DFT (PBEsol) gives Ca6SnO8 (Fm-3m) a mass per unit volume of 3.780 g/cm³, an average nearest-neighbor distance of 2.251 angstrom, a unit-cell parameter a of 9.495 angstrom and a mean Sn-site bond distance (CN = 6) of 2.111 angstrom.
DFT (PBE) gives In5GaSb6 (P3m1) a mass per unit volume of 5.365 g/cm³, an average nearest-neighbor distance of 2.826 angstrom, a unit-cell parameter a of 4.631 angstrom, a cell parameter along the c axis of 22.90 angstrom and a mean Sb-site bond distance (CN = 4) of 2.846 angstrom.
rev-vdW-DF2 gives Ge4S3SeTe4 (P3m1) a mass per unit volume of 5.586 g/cm³, an average nearest-neighbor distance of 2.668 angstrom, a unit-cell parameter a of 3.524 angstrom, a cell parameter along the c axis of 26.98 angstrom and a mean Ge-site bond distance (CN = 6) of 2.772 angstrom.
DFT (r2SCAN) predicts that Mg3SnSe2Te2 (Pmmm) has a mass per unit volume of 4.958 g/cm³, an average nearest-neighbor distance of 2.872 angstrom, a unit-cell parameter a of 4.104 angstrom, a lattice constant b of 5.976 angstrom, a cell parameter along the c axis of 8.257 angstrom and a mean Mg-site bond distance (CN = 6) of 2.913 angstrom.
DFT (PBEsol) gives SnSi3O8 (#156) a mass per unit volume of 2.344 g/cm³, an average nearest-neighbor distance of 1.634 angstrom, a unit-cell parameter a of 5.440 angstrom, a cell parameter along the c axis of 9.150 angstrom and a mean Sn-site bond distance (CN = 4) of 1.881 angstrom.
DFT (PBEsol) gives PtTi (P4/mmm) a mass per unit volume of 13.11 g/cm³, an average nearest-neighbor distance of 2.736 angstrom, a unit-cell parameter a of 3.348 angstrom, a cell parameter along the c axis of 2.745 angstrom and a mean Ti-site bond distance (CN = 10) of 2.738 angstrom.
DFT (r2SCAN) predicts that GaAlN2 (gallium aluminum nitride) (#156) has a mass per unit volume of 4.745 g/cm³, an average nearest-neighbor distance of 1.910 angstrom, a unit-cell parameter a of 3.147 angstrom, a cell parameter along the c axis of 15.27 angstrom and a mean Ga-site bond distance (CN = 4) of 1.939 angstrom.
DFT (PBE) gives SnZnS2 (tin zinc sulfide) (#123) a mass per unit volume of 5.357 g/cm³, an average nearest-neighbor distance of 2.924 angstrom, a unit-cell parameter a of 4.768 angstrom, a cell parameter along the c axis of 3.384 angstrom and a mean S-site bond distance (CN = 14) of 3.117 angstrom.
DFT (PBE) gives K6IrCrF12 (potassium iridium chromium fluoride) (#166) a mass per unit volume of 3.275 g/cm³, an average nearest-neighbor distance of 2.266 angstrom, a unit-cell parameter a of 6.322 angstrom, a cell parameter along the c axis of 31.06 angstrom and a mean Ir-site bond distance (CN = 6) of 2.030 angstrom.
DFT (r2SCAN) predicts that Sr2SnPbO6 (Fm-3m) has a mass per unit volume of 6.938 g/cm³, an average nearest-neighbor distance of 2.220 angstrom, a unit-cell parameter a of 8.300 angstrom and a mean Sn-site bond distance (CN = 6) of 2.031 angstrom.
DFT (r2SCAN) predicts that Pb3SnTi2O9 (lead tin titanium oxide) (#25) has a mass per unit volume of 8.286 g/cm³, an average nearest-neighbor distance of 2.038 angstrom, a unit-cell parameter a of 3.978 angstrom, a lattice constant b of 11.86 angstrom, a cell parameter along the c axis of 4.164 angstrom and a mean Sn-site bond distance (CN = 6) of 2.053 angstrom.
DFT (LDA) predicts that In3GaP4 (indium gallium phosphide) (#215) has a mass per unit volume of 4.766 g/cm³, an average nearest-neighbor distance of 2.424 angstrom, a unit-cell parameter a of 5.723 angstrom and a mean P-site bond distance (CN = 4) of 2.480 angstrom.
DFT (PBEsol) predicts that wurtzite InSb has a mass per unit volume of 5.673 g/cm³, an average nearest-neighbor distance of 2.820 angstrom, a unit-cell parameter a of 4.598 angstrom, a cell parameter along the c axis of 7.564 angstrom and a mean Sb-site bond distance (CN = 4) of 2.823 angstrom. In the lab, InSb (P63mc) shows a = 4.571, c = 7.522 Å (nanostructure, X-ray diffraction). In the lab, InSb (zincblende, F-43m) shows a density of 5.7751 g/cm³ (300 K).
DFT (PBEsol) gives B4P2AsSb (#8) a mass per unit volume of 4.636 g/cm³, an average nearest-neighbor distance of 1.998 angstrom, a unit-cell parameter a of 11.18 angstrom, a lattice constant b of 3.364 angstrom, a cell parameter along the c axis of 5.839 angstrom and a conventional-cell β of 99.96 degrees.
DFT (PBEsol) predicts that Ca3AsP (#221) has a mass per unit volume of 2.456 g/cm³, an average nearest-neighbor distance of 2.895 angstrom, a unit-cell parameter a of 5.347 angstrom and a mean P-site bond distance (CN = 12) of 3.781 angstrom.
DFT (PBE) predicts that intermetallic PdPt5 (#187) has a mass per unit volume of 19.13 g/cm³, an average nearest-neighbor distance of 2.760 angstrom, a unit-cell parameter a of 2.760 angstrom, a cell parameter along the c axis of 14.23 angstrom and a mean Pt-site bond distance (CN = 12) of 2.811 angstrom.
DFT (PBE) predicts that Zn6SSe5 (Cm) has a mass per unit volume of 4.937 g/cm³, an average nearest-neighbor distance of 2.440 angstrom, a unit-cell parameter a of 14.89 angstrom, a lattice constant b of 4.014 angstrom, a cell parameter along the c axis of 9.574 angstrom and a conventional-cell β of 105.7 degrees.
DFT (PBE) gives In3Al2P5 (indium aluminum phosphide) (#160) a mass per unit volume of 3.814 g/cm³, an average nearest-neighbor distance of 2.455 angstrom, a unit-cell parameter a of 4.082 angstrom, a cell parameter along the c axis of 50.09 angstrom and a mean first-shell distance ⟨R⟩ for the P site of 2.489 angstrom.
DFT (r2SCAN) predicts that PbSrSn2O6 (lead strontium tin oxide) (#123) has a mass per unit volume of 7.714 g/cm³, an average nearest-neighbor distance of 2.203 angstrom, a unit-cell parameter a of 4.074 angstrom, a cell parameter along the c axis of 8.149 angstrom and a mean Sn-site bond distance (CN = 6) of 2.037 angstrom.
DFT (r2SCAN) gives quartz-type BAsO4 (P3121) a mass per unit volume of 3.984 g/cm³, an average nearest-neighbor distance of 1.508 angstrom, a unit-cell parameter a of 4.563 angstrom, a cell parameter along the c axis of 10.38 angstrom and a mean As-site bond distance (CN = 4) of 1.690 angstrom. When it is measured, the density is 4.004 g/cm³ (high-pressure trigonal, quartz type, calculated from X-ray cell) and a = 4.562, c = 10.33 Å (quartz type).
DFT (PBEsol) gives Sn3Zn2O5 (tin zinc oxide) (#166) a mass per unit volume of 7.171 g/cm³, an average nearest-neighbor distance of 2.303 angstrom, a unit-cell parameter a of 3.248 angstrom, a cell parameter along the c axis of 43.12 angstrom and a mean Sn-site bond distance (CN = 6) of 2.500 angstrom.
DFT (PBE) predicts that ZrCrS2 (zirconium chromium sulfide) (#25) (remark: not the ground state) has a mass per unit volume of 5.351 g/cm³, an average nearest-neighbor distance of 2.530 angstrom, a unit-cell parameter a of 3.334 angstrom, a lattice constant b of 3.365 angstrom, a cell parameter along the c axis of 5.735 angstrom and a mean Cr-site bond distance (CN = 6) of 2.507 angstrom.
PBE+D3(BJ) predicts that Nb3SnS8 (niobium tin sulfide) (#160) has a mass per unit volume of 4.634 g/cm³, an average nearest-neighbor distance of 2.475 angstrom, a unit-cell parameter a of 6.773 angstrom, a cell parameter along the c axis of 17.69 angstrom and a mean Sn-site bond distance (CN = 6) of 2.609 angstrom.
DFT (PBE) predicts that HfSn3O8 (C2/m) has a mass per unit volume of 7.238 g/cm³, an average nearest-neighbor distance of 2.089 angstrom, a unit-cell parameter a of 9.680 angstrom, a lattice constant b of 6.488 angstrom, a cell parameter along the c axis of 4.841 angstrom and a conventional-cell β of 90.17 degrees.